Computed values

Within HSE06, SrSn3Se4 [No. 166] is found to have a calculated electronic band gap of 0.46 eV.
CsIrPtSiAs [Imm2] was studied in r²SCAN, where its net magnetization equals 0.00 μB/atom.
BaZn3(NH2)3F5 [No. 1] was studied in r²SCAN, where its D_calc equals 3.36 g/cm^3, its signed distance to the hull of all other phases (positive above) equals 90 meV atom⁻¹ and its E_coh equals 3.67 eV per atom.
Within r²SCAN+D4, Si3SbAs2 [C2/m] is found to have a calculated electronic band gap of 1.18 eV.
Within r²SCAN, PrCoSi [No. 129] is found to have a formation energy E_f of the most favorable swap defect between two different elements of 2.98 eV.
YB3O6 [No. 1] was studied in r²SCAN, where its formation energy from the elements equals -2.93 eV per atom.
HgSi7(P2O7)8 [No. 147] was studied in HSE06, where its calculated electronic band gap equals 1.92 eV.
Within r²SCAN+rVV10, Sn(SO4)(SeO4) [No. 147] is found to have a bulk modulus K of 38 GPa.
Experimentally, VO2 (P21/c) has a bulk modulus of 194 GPa (monoclinic M1, single crystal, 300 K, single-crystal XRD equation of state). VO2 [No. 14] was studied in r²SCAN+rVV10, where its bulk modulus K equals 166 GPa.
Within r²SCAN, SrIrGa4 [Pmma] (elements: metals) is found to have a formation energy E_f of the most favorable swap defect between two different elements of 1.64 eV.
Within r²SCAN, W4As3S8 [No. 147] is found to have a net magnetization of 0.00 μB/atom.
GaTi4Se4S4 [No. 216] was studied in r²SCAN, where its formation energy from the elements equals -1.36 eV per atom.